Hg2Mg (space group I4/mmm, #139) by SevenNet-0 (machine-learned potential) (remark: doubtful: it relaxed to a cell whose proportions differ from the given one's by over 8%) → cell volume per atom 23 Å³/atom [experiment: volume 21.60 Å³/atom (diffraction)]
InGaS3 (space group Cm) by PBE → enthalpy of formation -0.6 eV per atom
MnNaSb (space group P4/nmm, #129), (100) face, 10.8 Å film by PBEsol (remark: not the ground state) → density of states N(E) averaged over approximately E_F ± 0.2 eV 0.672 states/eV per atom, near-E_F spin polarization -14.02 %, max. atomic spin moment m_s 3.533 μB
Al2InScO6 (space group R3, #146) by PBEsol → theoretical band-gap energy 3.7 eV